## manganese iron boride (MnFeB2) (Amm2, orthorhombic), +1.5% (001) biaxial strain
DFT-PBEsol results
density of states within about 0.2 eV of the Fermi level: 0.541 states/eV per atom
mean Fermi velocity: 2.936 10⁵ m/s
spin polarisation near the Fermi level: -37.56 %
largest spin moment on one atom: 1.634 μB
energy relative to the unstrained cell: 5.941 meV/atom
mean in-plane stress, positive in tension: 7.969 GPa

## CaCuSb (P63/mmc)
DFT-PBEsol results
remark: without LO-TO splitting
top optical phonon: 222 cm⁻¹

## TiV2Ga3 intermetallic (Cmmm, orthorhombic), under uniaxial strain of +2.4% in the [010] direction, other dimensions fixed
DFT-PBEsol results
density of states within about 0.2 eV of the Fermi level: 0.551 states/eV per atom
energy relative to the unstrained cell: 4.932 meV/atom
uniaxial stress, positive in tension: 4.642 GPa

## B5N4P (I-4), +0.8% uniaxial strain along [001]
DFT-PBEsol results
remark: without LO-TO splitting
top optical phonon: 1047 cm⁻¹

## TaVGa2 intermetallic (Amm2, orthorhombic)
DFT-HSE06 results
lowest optical phonon at the zone centre (negative if imaginary): 45.67 cm⁻¹

## α-VIr, under uniaxial strain of -1.2% in the [010] direction
DFT-PBEsol results
density of states within about 0.2 eV of the Fermi level: 0.670 states/eV per atom
mean Fermi velocity: 2.876 10⁵ m/s
energy relative to the unstrained cell: 1.741 meV/atom
uniaxial stress, positive in tension: -3.367 GPa

## sodium lead tin chloride (Na2PbSnCl6) (R3, rhombohedral)
DFT (LDA) results
calculated band gap: 3.11 eV

## Zn2SiO4 (I-42m, tetragonal)
DFT-HSE06 results
calculated smallest direct gap: 5.117 eV
hole mass (harmonic mean over directions): 1.775 m_e
experimental value: Zn2SiO4 (willemite, R-3): band gap = 5.4 eV

## Sc2Te (I4/mmm), -3% biaxial strain in the (001) plane
DFT-HSE06 results
density of states within about 0.2 eV of the Fermi level: 0.645 states/eV per atom
energy relative to the unstrained cell: 19.84 meV/atom
mean in-plane stress, positive in tension: -5.093 GPa

## Mn2Co2HfZrSi4 (C222, orthorhombic)
DFT-PBEsol results
bulk modulus: 196 GPa

## magnesium cadmium zinc sulfide (Mg2CdZnS4) (P-4m2, tetragonal)
DFT-PBEsol results
volume: 22.2 Å³ per atom

## lutetium nickel oxide (Lu3Ni2O6) (I4/mmm, tetragonal)
DFT-PBEsol results
density: 9.955 g/cm³
mean distance to the nearest neighbour: 2.035 Å
lattice constant a: 3.755 Å
lattice constant c: 17.47 Å
mean distance from the Lu site to its first shell of neighbours: 2.283 Å

## GeSiCSn (P3m1, trigonal), under 15 GPa pressure
MS-B86bl results
volume: 16.6 Å³ per atom

## indium gallium phosphide (In2Ga5P7) (R3m, rhombohedral)
DFT-r2SCAN results
lattice constant a: 3.943 Å
lattice constant c: 67.94 Å
density: 4.329 g/cm³
mean distance to the nearest neighbour: 2.381 Å

## Rh3Pd3Zn3In2Ga (Cmm2, orthorhombic)
HSEsol results
calculated band gap: 0.00 eV

## SrGe3Si (I4mm, tetragonal)
PET-MAD-S 1.6 (machine-learned potential) results
volume: 21.7 Å³ per atom

## Cd3Hg2SeTe4 (I-4m2, tetragonal)
Stillinger-Weber (force field) results
remark: without LO-TO splitting
top optical phonon: 203 cm⁻¹

## Mo2Cr3Fe intermetallic (R-3m, rhombohedral)
DFT-PBEsol results
remark: without LO-TO splitting
top optical phonon: 394 cm⁻¹

## Sc3Te2S2 (C2/m, monoclinic)
PET-OMat-S (machine-learned potential) results
bulk modulus: 55 GPa

## hafnium aluminum nitride (Hf2AlN) (C2/m, monoclinic)
PET-OMat-S (machine-learned potential) results
volume: 15.9 Å³ per atom

## InGa2Al3As4Sb2 (Cm, monoclinic), under uniaxial strain of -3% in the [100] direction
HISS results
calculated band gap: 1.12 eV

## rhenium rhodium cobalt silicide (ReRhCoSi) (F-43m, cubic)
DFT-PBEsol results
energy of formation: 0.13 eV per atom

## SnSi5C6 (Pmm2, orthorhombic)
DFT-PBEsol results
calculated band gap: 0.76 eV

## Al2B2P3As (P3m1, trigonal), +3% shear deformation between [0001] and [11-20]
PET-OMat-S (machine-learned potential) results
energy relative to the unstrained cell: 2.275 meV/atom
shear stress: 1.471 GPa

## TiZr2 intermetallic (I4/mmm, tetragonal)
r²SCAN+SOC results
volume: 21.5 Å³ per atom

## ThSe2Cl2 (C2/m)
optB86b-vdW results
remark: doubtful: it includes the strain energy of another functional's geometry
energy of formation: -1.73 eV per atom

## NaCaCO3F (P-6m2, hexagonal)
DFT-HSE06 results
volume: 13.5 Å³ per atom

## ordered LaMg0.5Cd0.5 (P4/mmm, tetragonal)
r²SCAN+D4 results
volume: 30.4 Å³ per atom

## Ta4SnC2As (P-6m2, hexagonal)
DFT-PBEsol results
volume: 14.7 Å³ per atom

## Pt2Mo-type VNi2 (Immm, orthorhombic), -1.6% (001) biaxial strain
DFT-r2SCAN results
volume: 10.9 Å³ per atom
experimental value: unstrained VNi2 (Immm): volume = 11.57 Å³/atom (diffraction)

## Rb2Li2SeTe (P4mm, tetragonal), with the lattice vectors of K2Li2SeTe
DFT-PBEsol results
mean distance to the nearest neighbour: 2.906 Å
mean distance from the Rb site to its first shell of neighbours: 3.573 Å

## GeGa2O4 (Ama2, orthorhombic), -1% (010) biaxial strain
DFT-r2SCAN results
calculated smallest direct gap: 3.934 eV